Computed values

Within DFT-PBEsol, Cd₂GeTe₄ (I4̄) is found to have a bulk modulus of 31 GPa.
TiRuCN (Pmm2) was studied in MACE-MPA-0 (machine-learned potential), where its lowest optical phonon at the zone centre (negative if imaginary) equals 113.7 cm⁻¹.
ZrNiCuSi₂ (I4̄m2) (uniaxially strained by +2.4% along [100]) was studied in DFT-HSE06, where its volume equals 14.0 Å³/atom.
Zr2Ti2SiGe (Imma) was studied in MS1 (remark: doubtful: it includes the strain energy of another functional's geometry), where its formation energy equals -0.76 eV/atom.
Within PET-OMat-S (machine-learned potential), K₂Pb₂Se₃ (C2/m) (remark: without LO-TO splitting) is found to have a highest zone-center phonon of 150 cm-1.
Within PET-OMat-S (machine-learned potential), TaCuZn₂ (P4mm) is found to have a volume of 14.7 Å³/atom.
Within DFT-PBEsol, GdCu2In (Fm-3m) is found to have a density of states within about 0.2 eV of the Fermi level of 0.372 states/eV per atom, a mean Fermi velocity of 6.213 10⁵ m/s, a spin polarisation near the Fermi level of -19.56 % and a largest spin moment on one atom of 6.824 μB.
Within MS2, Cs₂PdS₂ (Immm) (remark: doubtful: it includes the strain energy of another functional's geometry) is found to have a formation energy of -0.97 eV/atom.
Mo₅Pt₃ (Cmmm) was studied in DFT-PBEsol, where its bulk modulus equals 296 GPa.
Within DFT (LDA), In₂Al₅As₆Sb (R3m) is found to have a volume of 24.5 Å³/atom.
MgZn₂Se₂Te (Cmc2₁) was studied in PBEsol0, where its theoretical smallest direct gap equals 2.582 eV.
ordered Sn₀.₁₂₅Si₀.₈₇₅ (I4̄2m) (-3% (001) biaxial strain, out-of-plane dimension fixed) was studied in HSE03, where its theoretical band gap equals 0.58 eV.
Within DFT-PBEsol, Nb3MoRu2 (Cmmm) (+0.75% biaxial strain in the (001) plane) is found to have a density of states within about 0.2 eV of the Fermi level of 0.762 states/eV per atom, an energy relative to the unstrained cell of 2.055 meV/atom and a mean in-plane stress, positive in tension of 2.773 GPa.
Within DFT-r2SCAN, Y4AgGa (P4/mmm) is found to have a resistivity from phonons at 300 K (in the basal plane) of 110.2 μΩ cm, a resistivity from phonons at 300 K (along c) of 283.6 μΩ cm, an electron-phonon coupling constant λ of 0.978 and an electrons' mean free path at 300 K of 1.821 nm.
Within DFT-r2SCAN, Hf₂ZrS₆ (Cm) (uniaxially strained by +1% along [100]) (remark: without LO-TO splitting) is found to have a highest zone-center phonon of 405 cm-1.
Within DFT-HSE06, KHg₂AlS₄ (I222) (under 1.5 GPa pressure) is found to have a theoretical band gap of 2.48 eV.
Within DFT-PBEsol, Bi2Se3 (P21/m) (-1.5% biaxial strain in the (100) plane) is found to have a volume of 29.9 Å³/atom. In the lab, unstrained Bi2Se3 (R-3m) shows a volume of 28.38 Å³/atom (diffraction).
Within HISS, BaSrAsI (R3m) is found to have a theoretical band gap of 2.25 eV.
ordered Cd₀.₂Mg₀.₆Zn₀.₂S₀.₄Te₀.₆ (Cm) (biaxial ε∥ = -0.8%, (001) plane) was studied in HISS, where its theoretical smallest direct gap equals 2.577 eV.
Ga₂B₂AsPSb₂ (C2) was studied in DFT-HSE06, where its highest zone-centre vibration of the computed cell equals 649.0 cm⁻¹ and its energy of mixing from GaBPSb and GaBAsSb in the I212121 structure equals -3.057 meV/atom.
Within HSE12, TiTaAl4 (Amm2) is found to have a density of states within about 0.2 eV of the Fermi level of 0.300 states/eV per atom.
Within MACE-MPA-0 (machine-learned potential), TaNb₂Mn (Immm) is found to have a bulk modulus of 213 GPa.
Within DFT-r2SCAN, MgPtGa₃ (I4mm) is found to have a volume of 17.7 Å³/atom.
SrCaSi (F4̄3m) was studied in DFT-HSE06, where its formation energy equals -0.42 eV/atom.
Within DFT-HSE06, Pd₂AuZn₃ (P4/mmm) (remark: without LO-TO splitting) is found to have a highest zone-center phonon of 196 cm-1.
Within GW (G₀W₀@HSE06), wolframite-type gallium orthotantalate (biaxial ε∥ = +1.2%, (001) plane) is found to have a theoretical band gap of 5.80 eV. As measured, unstrained GaTaO4 (P2/c) has a band gap of 4.61 eV (powder, diffuse reflectance).
Na₂MgZrTe₄ (P2/m) was studied in DFT-r2SCAN, where its lowest optical phonon at the zone centre (negative if imaginary) equals 39.78 cm⁻¹.
Within RPA@r²SCAN, MgLa₂GeO₆ (R3̄) is found to have a formation energy of -3.13 eV/atom.
MgFeO₂ (I4₁/amd) was studied in OFR2, where its volume equals 9.4 Å³/atom.
Within DFT-PBEsol, InGaBP₃ (P3m1) is found to have a theoretical band gap of 0.22 eV.
MgZn₂Se₃ (P4̄m2) was studied in DFT-HSE06, where its theoretical smallest direct gap equals 2.706 eV.
Within DFT (LDA), Be₅Pt (F4̄3m) (biaxial ε∥ = -3.6%, (001) plane) (remark: doubtful: the gap is so narrow that the bands may be crossed or inverted) is found to have a theoretical band gap of 0.04 eV.